Crystal, Symmetry, Case, Theory, Remark, Result, expt.
In3 P2 Sb1, No. 156, -, LDA, "doubtful: the k-mesh, or the interpolation on it, may be too coarse", shear modulus (VRH average) 20.72 GPa; Hill Young's modulus EH 55.71 GPa; C11 87.32 GPa; C12 54.52 GPa; Voigt-Reuss-Hill Poisson ratio ν_VRH 0.344; calculated Vickers hardness (empirical relation) 3.129 GPa, -
Br2 Ni1 O2 Ti1, -, sheet, PBEsol, doubtful, IP 5.90 eV, -
rock-salt TaN, -, -, PET-OMat-S (machine-learned potential), -, volume per atom 10.8 A^3/atom, TaN (P6/mmm): volume 11.31 Å³/atom (diffraction)
C3 Ge1 Sn4, No. 156, -, optB88-vdW, -, DOS within ~0.2 eV of EF 0.206 states/eV per atom, -
Ca1 Cd1 F2 I2, No. 166, -, PBE, -, E_form -1.77 eV/atom, -
Co2 Na14 O9, No. 147, -, PBE+U, -, volume per atom 14.4 A^3/atom, -
Al3 As3 B2 Sb2, No. 160, -, MACE-MPA-0 (machine-learned potential), -, shear modulus (VRH average) 31.35 GPa; Hill Young's modulus EH 82.93 GPa; C11 117.5 GPa; C12 54.75 GPa; C13 52.35 GPa; C33 151.7 GPa, -
4H-ZnS, -, "(0001) biaxial strain, ε = -1.5%", PET-MAD-S 1.6+D3(BJ) (machine-learned potential), -, strain energy 4.300 meV atom⁻¹; mean in-plane stress σ∥ (positive = tensile) -2.431 GPa, -
Ge2 O8 Ti1 Zr1, No. 3, "(001) biaxial strain, ε = -1.5%", PBE, doubtful, hole effective mass (harmonic mean over directions) 3.870 mₑ, -
Ge1 N4 Si1 Zn2, No. 7, -, PBEsol, -, shortest center-to-vertex distance in the Si coordination polyhedron 1.753 Å; d_max from Si to its first coordination shell 1.769 Å, -
C2 Ga1 Nb1, No. 186, "(11-20) biaxial strain, ε = +1.5%", MACE-MPA-0 (machine-learned potential), doubtful: it relaxed to a cell whose proportions differ from the given one's by over 8%; without LO-TO splitting, highest phonon wavenumber at q = 0 (without LO–TO splitting) 543 cm-1, -
Cu1 Se1, No. 129, "(001) biaxial strain, ε = +2.4%", PBE+D3(BJ), -, DOS within ~0.2 eV of EF 0.730 states/eV per atom; strain energy 5.305 meV atom⁻¹; mean in-plane stress σ∥ (positive = tensile) 1.952 GPa, -